Computed values

We ran DFT (PBEsol) on Zn2Sb2O7 (C2/m) and found that its volume per atom is 14.3 A^3/atom.
When GaNbO4 (C2/m) is calculated with DFT (PBEsol), the volume per atom is 12.5 A^3/atom. Measurements on GaNbO4 (C2) find a volume of 12.59 Å³/atom (diffraction).
We ran DFT (PBEsol) on NbRh (P4/mmm) (+1.6% equibiaxial strain in (100)) and found that its volume per atom is 15.6 A^3/atom. Measurements on unstrained NbRh (P4/mmm) find a volume of 15.38 Å³/atom (diffraction).
When Pb6CdSe7 (I4/mmm) (+0.5% equibiaxial strain in (110)) is calculated with DFT (PBEsol), the volume per atom is 27.9 A^3/atom.